First-principles data

GeSc₂Te₄ (R3m) was studied in LDA, where its V/N equals 27.2 Å3/atom.
BP (Fmm2) was studied in GFN1-xTB (tight binding), where its V/N equals 16.0 Å3/atom. When BP (F-43m) is measured, the volume is 11.68 Å³/atom (diffraction).